Calculated properties

GGA-PBEsol run on Ag2CdSiSe2Te2 in C2 finished: average volume per atom = 28 Å³ per atom
r2SCAN meta-GGA run on NiAs-type scandium monotelluride finished: average volume per atom = 26 Å³ per atom
r2SCAN meta-GGA run on ZnInGaSe2STe in P1 finished: average volume per atom = 27 Å³ per atom
HISS run on CrTiTaC3 in Imm2 finished: average volume per atom = 10 Å³ per atom
r2SCAN meta-GGA run on Cu2HgSiSe4 in I-42m, -4.5% equibiaxial strain in (001) finished: average volume per atom = 22 Å³ per atom
GGA-PBEsol run on AuAgSe4 in P2/c finished: average volume per atom = 22 Å³ per atom
GGA-PBEsol run on Rb2HfBr4I2 in C2/m, uniaxial [010] strain of +1.2% finished: average volume per atom = 37 Å³ per atom
mBEEF run on SrAl2HfO6 in R3 finished: average volume per atom = 11 Å³ per atom
HSE06 hybrid DFT run on Li2GeMoN4 in I-4, +1% biaxial strain in the (001) plane finished: average volume per atom = 12 Å³ per atom
HISS run on Sr2Mn2OTe2F2 in I4/mmm finished: average volume per atom = 20 Å³ per atom
r2SCAN meta-GGA run on Sc3Se2O2 in C2/m finished: average volume per atom = 17 Å³ per atom
HSE12 run on Al4AsS3 in I4/mmm finished: average volume per atom = 17 Å³ per atom
HSE06 hybrid DFT run on EuMn2Sb2 in P-3m1 (remark: not the ground state; doubtful) finished: average volume per atom = 29 Å³ per atom
HSE06 hybrid DFT run on Rb2VF4 in I4/mmm finished: average volume per atom = 17 Å³ per atom
PET-MAD-S 1.6+D3(BJ) (machine-learned potential) run on PS in C2/c (remark: doubtful: it relaxed to a cell whose proportions differ from the given one's by over 8%) finished: average volume per atom = 24 Å³ per atom; vs experiment: volume 23.57 Å³/atom (diffraction)
vdW-DF3-opt1 run on MgLaNO in P4/mmm finished: average volume per atom = 15 Å³ per atom